{"compound": "Ba6Ag5In", "space_group": "Immm, no. 71", "method": "DFT-r2SCAN", "cell volume per atom [Å³ per atom]": 35}
{"compound": "ScMo13P9", "space_group": "P-6m2, no. 187", "method": "DFT-r2SCAN", "cell volume per atom [Å³ per atom]": 14}
{"compound": "NiTcCl6", "space_group": "P-31m, no. 162", "method": "r²SCAN+U+rVV10", "cell volume per atom [Å³ per atom]": 24}
{"compound": "Ir3PtB3", "space_group": "R-3, no. 148", "method": "DFT-r2SCAN", "cell volume per atom [Å³ per atom]": 12}
{"compound": "CoPd2Al3", "space_group": "P4/mmm, no. 123", "method": "DFT-r2SCAN", "cell volume per atom [Å³ per atom]": 13}
{"compound": "TlBi2", "space_group": "P6/mmm, no. 191", "method": "r²SCAN+rVV10", "cell volume per atom [Å³ per atom]": 31}
{"compound": "LaRh3P2", "space_group": "C2/m", "method": "DFT-r2SCAN", "cell volume per atom [Å³ per atom]": 16}
{"compound": "C4H5CdClN2O3", "space_group": "P21/c, no. 14", "method": "r²SCAN+rVV10", "cell volume per atom [Å³ per atom]": 11, "experimental value": "volume = 11.52 Å³/atom (293 K, diffraction)"}
{"compound": "silver difluoride", "space_group": "I4/mcm, no. 140", "method": "DFT-r2SCAN", "cell volume per atom [Å³ per atom]": 14, "experimental value": "AgF2 (Pbca): volume = 13.80 Å³/atom (diffraction)"}
{"compound": "LiMgScF6", "space_group": "P42nm, no. 102", "method": "DFT-r2SCAN", "cell volume per atom [Å³ per atom]": 11}
{"compound": "ScZrGaAl", "space_group": "P2/m", "method": "DFT-r2SCAN", "cell volume per atom [Å³ per atom]": 19}
{"compound": "C8H10ClN3O", "space_group": "P-1", "method": "r²SCAN+rVV10", "cell volume per atom [Å³ per atom]": 10, "experimental value": "volume = 10.06 Å³/atom (150 K, diffraction)"}
{"compound": "Nb2CoAs", "space_group": "P21/m, no. 11", "method": "DFT-r2SCAN", "cell volume per atom [Å³ per atom]": 15}
{"compound": "Y2Cu2B2CN", "space_group": "P4mm, no. 99", "method": "DFT-r2SCAN", "cell volume per atom [Å³ per atom]": 12}
{"compound": "K2BiSbS4", "space_group": "P2/m, no. 10", "method": "r²SCAN+rVV10", "cell volume per atom [Å³ per atom]": 26}
{"compound": "CaRhIrAs2", "space_group": "I-4m2, no. 119", "method": "DFT-r2SCAN", "cell volume per atom [Å³ per atom]": 19}
{"compound": "Sr5Zn2Bi", "space_group": "I4/mcm, no. 140", "method": "DFT-r2SCAN", "cell volume per atom [Å³ per atom]": 36}
{"compound": "CoPd2Pt5", "space_group": "I4/mmm, no. 139", "method": "DFT-r2SCAN", "cell volume per atom [Å³ per atom]": 15}
{"compound": "Cs3Au2Br7", "space_group": "I4/mmm, no. 139", "method": "r²SCAN+rVV10", "cell volume per atom [Å³ per atom]": 34}
{"compound": "KPt3O6", "space_group": "Cmmm, no. 65", "method": "DFT-r2SCAN", "cell volume per atom [Å³ per atom]": 12}
{"compound": "BaGaO(BO3)", "space_group": "Pccn, no. 56", "method": "DFT-r2SCAN", "cell volume per atom [Å³ per atom]": 16}
{"compound": "Y5MgAu6", "space_group": "Immm, no. 71", "method": "DFT-r2SCAN", "cell volume per atom [Å³ per atom]": 22}
{"compound": "KSn3Br7", "space_group": "C2/m, no. 12", "method": "r²SCAN+rVV10", "cell volume per atom [Å³ per atom]": 32}
{"compound": "Mg2NiCl6", "space_group": "C2/m", "method": "r²SCAN+U+rVV10", "cell volume per atom [Å³ per atom]": 21}
{"compound": "Mg3AgZn", "space_group": "Cmcm, no. 63", "method": "DFT-r2SCAN", "cell volume per atom [Å³ per atom]": 19}
{"compound": "Na3AgBr4", "space_group": "Pm-3m, no. 221", "method": "r²SCAN+rVV10", "cell volume per atom [Å³ per atom]": 25}
{"compound": "V(BF4)2", "space_group": "C2/c, no. 15", "method": "r²SCAN+U", "cell volume per atom [Å³ per atom]": 14}
{"compound": "KNaPa2O6", "space_group": "R3", "method": "DFT-r2SCAN", "cell volume per atom [Å³ per atom]": 16}
{"compound": "CsScP2SeS6", "space_group": "C2, no. 5", "method": "r²SCAN+rVV10", "cell volume per atom [Å³ per atom]": 26}
{"compound": "CeOBr2", "space_group": "P21/m", "method": "r²SCAN+rVV10", "cell volume per atom [Å³ per atom]": 25}
{"compound": "PtCuZn2", "space_group": "I4/mmm, no. 139", "method": "DFT-r2SCAN", "cell volume per atom [Å³ per atom]": 13}
{"compound": "MgMn5Cr(PO4)6", "space_group": "P1, no. 1", "method": "r²SCAN+U", "cell volume per atom [Å³ per atom]": 12}